First-principles data

As measured, P3N5 (Imm2) has a density of 3.65 g/cm³ (γ).
Task: estimate the r²SCAN result for γ-P3N5 (space group Imm2).
Answer: crystal density 3.61 g/cc and atomization energy per atom 4.60 eV atom⁻¹

Q: What does r²SCAN give for cubic Sc4Pt7Ge6 (space group Im-3m)?
A: The calculated energy gap is 0.00 eV.

Q: What does r²SCAN+D4 give for triclinic C13H9N5Cl2 (space group P-1)?
A: The E_f is 0.05 eV atom⁻¹.

Q: What does HSE06 give for monoclinic BaSeF (space group C2/m)?
A: The calculated energy gap is 2.94 eV.

Task: estimate the r²SCAN result for the (01-15) surface of Dy3Ir7B2 (space group R-3m).
Answer: γ_surf 2.14 J/m2

Task: estimate the r²SCAN result for ilmenite-type ZnSiO3 (space group R-3).
Answer: rigidity modulus 77 GPa and Young's modulus 206 GPa

Q: What does a learned potential, harmonic, on a structure that the potential relaxed and DFT didn't give for cubic Lu2Sn2O7 (space group Fd-3m) (element: Lu)?
A: The wavenumber of the lowest-lying q = 0 optical phonon computed with an ML potential (negative for an unstable mode) is 63 cm^-1, the ω_max(Γ) (MLIP, no LO-TO splitting) is 788 cm^-1, the lowest phonon frequency at cell-doubling wavevectors from a machine-learning potential (negative if imaginary) is 64 cm^-1, the wavenumber of the largest imaginary mode from a machine-learned force field (written as negative, 0 if absent) is 0 cm^-1, the phonon ω_max (MLIP) is 808 cm^-1 and the average phonon frequency from a machine-learning interatomic potential is 355 cm^-1.

Q: What does r²SCAN give for the (120) surface of AlSiCN (space group Pca21)?
A: The γ_surf is 2.39 J/m2.

Q: What does the RPA on the volume (on r²SCAN's orbitals) give for tetragonal Li3SbSe4 (space group I-42m)?
A: The RPA equilibrium volume is 24.79 Å3/atom.

Task: estimate the r²SCAN+U result for rhombohedral Mn2FeNbO6 (space group R3).
Answer: E_f -2.30 eV atom⁻¹

Q: What does r²SCAN+U give for Ni5GeO4(BO3)2 (space group Pmc21)?
A: The crystal density is 5.44 g/cc and the E_compound − E_competing phases is 48 meV per atom.

Q: What does r²SCAN give for cubic RbB6 (space group Pm-3m)?
A: The incompressibility is 138 GPa.

Q: What does HSE06 give for rhombohedral KBiTe2 (space group R-3m)?
A: The calculated smallest direct gap is 1.89 eV.

Q: What does the RPA on the spins' coupling (on r²SCAN+U's orbitals) give for monoclinic MnGaF5 (space group C2/c) (remark: too small to rank the orders)?
A: The FM stabilisation energy in the random-phase approximation (RPA) is -2 meV per magnetic atom.

Task: estimate the r²SCAN result for orthorhombic ordered Cd0.2Zn0.8S (space group Imm2).
Answer: incompressibility 74 GPa

Q: What does HSE06 give for trigonal Ba3ZrNb2O9 (space group P-3m1)?
A: The calculated energy gap is 0.00 eV.

Q: What does r²SCAN give for tetragonal HfWN2 (space group P4/mmm) (no spin)?
A: The crystal density is 14.95 g/cc, the atomization energy per atom is 6.81 eV atom⁻¹ and the density of states at the Fermi level is 0.561 per eV per atom.

Q: What does r²SCAN give for thiospinel CuTi2S4 (100) (space group Fd-3m)?
A: The γ_surf is 0.55 J/m2.

Task: estimate the diffusion Monte Carlo on cohesion (with LDA's fixed nodes) result for tetragonal Rb2K2OI2 (space group I4/mmm).
Answer: E_coh (DMC) 2.80 eV atom⁻¹

Q: What does r²SCAN give for tetragonal Rh2MnSb (213)?
A: The γ_surf is 1.35 J/m2.

Q: What does r²SCAN give for orthorhombic SrAuGa (011) (space group Imm2)?
A: The γ_surf is 0.63 J/m2.

Q: What does r²SCAN give for Sm3Co2Ge3 (space group Cmcm)?
A: The average volume per atom is 20.1 Å3/atom.

Task: estimate the r²SCAN result for orthorhombic HfTiN (space group Cmmm).
Answer: crystal density 9.64 g/cc, E_compound − E_competing phases 19 meV per atom, atomization energy per atom 6.67 eV atom⁻¹ and density of states at the Fermi level 0.42 per eV per atom

Q: What does r²SCAN give for cubic Sc3Ga5O12 (space group Ia-3d)?
A: The incompressibility is 181 GPa.

Task: estimate the r²SCAN result for the (131) surface of Hf6N5 (space group C2/m).
Answer: work function 2.61 eV

When ScSb (Fm-3m) is measured, the volume is 25.14 Å³/atom (diffraction).
Q: What does PBEsol give for rock-salt ScSb (space group Fm-3m)?
A: The average volume per atom is 24.4 Å3/atom.

Q: What does r²SCAN give for Fe6Si2B (space group P-62m)?
A: The magnetic moment is 1.48 μ_B/atom.

Q: What does the RPA on formation and cohesion (on r²SCAN's orbitals) give for orthorhombic ZrFeCo (space group Imma) (remark: from hcp Zr and ferromagnetic hcp Co)?
A: The E_f (RPA) is -0.244 eV atom⁻¹.

Task: estimate the r²SCAN result for monoclinic Zr2V2C3 (space group C2/m).
Answer: calculated energy gap 0.00 eV

Measurements on Cr2F5 (C2/c) find a volume of 12.85 Å³/atom (diffraction).
Task: estimate the r²SCAN+U result for monoclinic Cr2F5 (space group C2/c).
Answer: average volume per atom 12.8 Å3/atom

Task: estimate the HSE06+D3 result for Cd3Zn2TeSe4 (space group Imm2).
Answer: magnetic moment 0.00 μ_B/atom

Task: estimate the r²SCAN+rVV10 result for Cs3OI (space group P63/mmc).
Answer: incompressibility 13 GPa